Computed values

formula  space group  system  functional  remark  result  experimental value
TaTiW2  P2/m  -  SevenNet-0 (machine-learned potential)  -  lowest q = 0 optical phonon frequency ν_opt (minus sign if imaginary) 62.54 cm⁻¹  -
Sb2STe2  R3m  -  SevenNet-0+D3(BJ) (machine-learned potential)  -  volume 28.9 Å³ per atom  -
AlAs  P63mc  lattice parameters set to AlP values  GW (G₀W₀@PBE)  -  calculated electronic band gap 2.33 eV  unstrained AlAs (zincblende, F-43m): band gap 2.15 eV (300 K, indirect, excitonic gap, photoluminescence)
NaCl-type ThC  -  -  PBEsol  -  K0 142 GPa  bulk modulus 147 GPa (for a composition of about ThC₀.₉₅, at 300 K, by x-ray diffraction under pressure, on a powder)
ordered Ta0.5Nb0.5N  Imm2  -  PBEsol  -  lowest q = 0 optical phonon frequency ν_opt (minus sign if imaginary) 195.8 cm⁻¹  -
ZrS2  P21/c  -  PBEsol  -  harmonic mean of the directional hole effective masses 0.429 mₑ  -
Mg3Pb3S5Se  P3m1  -  PBEsol  -  unit-cell parameter a 3.925 Å; lattice parameter c 19.74 Å; mass per unit volume 5.888 g cm⁻³; avg. NN distance rNN 2.744 Å  -
CsLaTi2Te6  P-6m2  -  LDA  doubtful: it includes the strain energy of another functional's geometry  ΔEf -0.87 eV/atom  -
GeSe  P63mc  at 2 gigapascals  r2SCAN  -  harmonic mean of the directional hole effective masses 0.272 mₑ  -
2H-ScCuO2  P63/mmc  -  PET-OMat-S (machine-learned potential)  -  volume 13.1 Å³ per atom  volume 12.77 Å³/atom (50 K, diffraction)
GeScBiTe4  I-4m2  uniaxial strain ∥ [001]: +3%, transverse dimensions constant  PBEsol  -  E_strain 8.550 meV/atom; uniaxial stress (tension positive) 2.772 GPa  -
BC8 Sn  -  -  SevenNet-l3i5 (machine-learned potential)  -  volume 32.5 Å³ per atom  Sn (I41/amd): volume 27.06 Å³/atom (298 K, diffraction)
GaAlNSb  R3m  -  PET-OMat-S (machine-learned potential)  -  ΔEf -0.28 eV/atom  -
CsAu3AsCl  P3m1  lattice parameters set to CsAu3PCl values  PBEsol  -  calculated electronic band gap 0.51 eV  -
ordered ZnS0.25Se0.75  P3m1  -  r2SCAN  -  ΔEf -0.87 eV/atom  -
YAl4BN6  P3m1  at 3 gigapascals  r2SCAN  doubtful  harmonic mean of the directional hole effective masses 0.935 mₑ  -
Zn2HfSnO6  P21/c  -3% (010) biaxial strain  PBEsol  -  unit-cell parameter a 5.147 Å; b-axis length 5.482 Å; lattice parameter c 9.151 Å; mass per unit volume 8.130 g cm⁻³; avg. NN distance rNN 2.012 Å; shortest Sn nearest-neighbour distance 2.041 Å  -
IrWO5  Amm2  +1.6% biaxial strain in the (001) plane  rSCAN  -  volume 13.5 Å³ per atom  -
Sc2YAlO6  R3  -  SevenNet-l3i5 (machine-learned potential)  -  lowest q = 0 optical phonon frequency ν_opt (minus sign if imaginary) 170.8 cm⁻¹  -
Sn3SiO8  Pmmm  -1% biaxial strain in the (010) plane  PBE  -  longest Si bond length in the first coordination shell 1.930 Å; perpendicular strain ε⊥ along the (010) normal 0.422 %  -
NbMoS2Se2  P3m1  -2.4% (0001) biaxial strain  PBE+D3(BJ)  -  electronic density of states near the Fermi level (within about 0.2 eV) 0.456 states/eV per atom; E_strain 16.84 meV/atom; ⟨σ∥⟩ (tension positive) -5.865 GPa  -
ordered PbS0.5Se0.5  -  freestanding sheet, in-plane uniaxial ε = -1%, ⊥ shortest lattice translation  PBE  -  E_strain 0.361 meV/atom; σ2D (uniaxial, tensile positive) -0.252 N/m  -
Ge2ZrTiO6  P4mm  -  LDA  -  ΔEf -2.48 eV/atom  -
WMo2N3  P63/mmc  -  PET-MAD-S 1.6 (machine-learned potential)  without LO-TO splitting  highest phonon wavenumber at q = 0 (without LO–TO splitting) 589 cm⁻¹  -